{"compound": "monoclinic Ge1 Ru5 Si2", "space_group": "P2/m, No. 10", "system": "-3% equibiaxial strain in (100)", "method": "DFT (PBE)", "remark": "doubtful: the average over energy may be far from the value at the Fermi level itself, and can even change the other way", "mean density of states in a window of roughly ±0.4 eV centred on E_F [states/eV per atom]": 0.729}
{"compound": "trigonal B2 N1 P1", "space_group": "P3m1, No. 156", "method": "DFT (LDA)", "mean density of states in a window of roughly ±0.4 eV centred on E_F [states/eV per atom]": 0.229}
{"compound": "rhombohedral Au4 Ba1 S6", "space_group": "R-3m, No. 166", "method": "PBE+rVV10L", "remark": "doubtful", "mean density of states in a window of roughly ±0.4 eV centred on E_F [states/eV per atom]": 0.548}
{"compound": "L12 Fe3Al", "space_group": "Pm-3m", "system": "spins ferromagnetic", "observed": "Fe3Al (D03, Fm-3m): ordered moment 2.14 μB (for Fe, the other Fe site, not Fe1)", "method": "WC", "mean density of states in a window of roughly ±0.4 eV centred on E_F [states/eV per atom]": 0.745, "spin polarization near the Fermi level [%]": -18.67, "maximum spin magnetic moment on a single atom [μB]": 2.285}
{"compound": "orthorhombic As2 B5 Ga1 N4", "space_group": "Amm2, No. 38", "system": "using the GaB5N4P2 cell parameters", "method": "DFT (LDA)", "mean density of states in a window of roughly ±0.4 eV centred on E_F [states/eV per atom]": 0.082}
{"compound": "trigonal Ge2 Pb5 Si5", "space_group": "P3m1, No. 156", "system": "using the Sn5Ge2Si5 cell parameters", "method": "DFT (LDA)", "mean density of states in a window of roughly ±0.4 eV centred on E_F [states/eV per atom]": 0.377}
{"compound": "orthorhombic Co2 Pd1 Ru1 Si8", "space_group": "Pmmm, No. 47", "system": "at 12 gigapascals", "method": "DFT (PBE)", "mean density of states in a window of roughly ±0.4 eV centred on E_F [states/eV per atom]": 0.285}
{"compound": "orthorhombic S8 Ta3 W1", "space_group": "Imm2, No. 44", "method": "PBE+D3(BJ)", "mean density of states in a window of roughly ±0.4 eV centred on E_F [states/eV per atom]": 0.504}
{"compound": "hexagonal Mo3 Nb1 S8", "space_group": "P-6m2, No. 187", "system": "-1.5% uniaxial deformation along [0001]", "method": "DFT (LDA)", "mean density of states in a window of roughly ±0.4 eV centred on E_F [states/eV per atom]": 0.191}
{"compound": "rhombohedral C5 Ti8", "space_group": "R-3m, No. 166", "system": "-3.6% equibiaxial strain in (0001)", "method": "DFT (PBE)", "mean density of states in a window of roughly ±0.4 eV centred on E_F [states/eV per atom]": 0.513, "strain energy E_s [meV atom⁻¹]": 47.80, "mean in-plane stress σ_∥ (positive = tensile) [GPa]": -16.98}
{"compound": "rhombohedral Co3 Li4 Mn1 O8", "space_group": "R-3m, No. 166", "system": "ε_biax = -3% in the (0001) plane, all other strains zero", "method": "DFT (PBE)", "remark": "doubtful", "mean density of states in a window of roughly ±0.4 eV centred on E_F [states/eV per atom]": 0.268}
{"compound": "orthorhombic Au3 Cu4 Pd1 Sn4", "space_group": "Amm2, No. 38", "system": "-1.5% uniaxial deformation along [100]", "method": "DFT (PBEsol)", "mean density of states in a window of roughly ±0.4 eV centred on E_F [states/eV per atom]": 0.297, "uniaxial stress (+ tensile, − compressive) [GPa]": -2.162}
{"compound": "CoNi4Si10", "space_group": "I4/mmm", "system": "+1% biaxial strain in the (001) plane", "method": "DFT (PBE)", "mean density of states in a window of roughly ±0.4 eV centred on E_F [states/eV per atom]": 0.252, "strain energy E_s [meV atom⁻¹]": 1.044}
{"compound": "monoclinic C1 Ge3 Si6 Sn2", "space_group": "Cm, No. 8", "system": "-2.25% equibiaxial strain in (001)", "method": "DFT (PBEsol)", "mean density of states in a window of roughly ±0.4 eV centred on E_F [states/eV per atom]": 0.138}
{"compound": "MnTe2", "space_group": "Pa-3", "system": "on the lattice of RuTe2", "observed": "unstrained MnTe2 (Pa-3): ordered moment 4.28 μB (for Mn, at 4 K)", "method": "DFT (PBEsol)", "mean density of states in a window of roughly ±0.4 eV centred on E_F [states/eV per atom]": 0.912, "spin polarization near the Fermi level [%]": -36.14, "maximum spin magnetic moment on a single atom [μB]": 2.855}
{"compound": "tetragonal Ba1 Nb3 O9 Sr2", "space_group": "P4/mmm, No. 123", "system": "+0.8% equibiaxial strain in (110)", "method": "DFT (r2SCAN)", "remark": "doubtful", "mean density of states in a window of roughly ±0.4 eV centred on E_F [states/eV per atom]": 0.244, "strain energy E_s [meV atom⁻¹]": 1.409}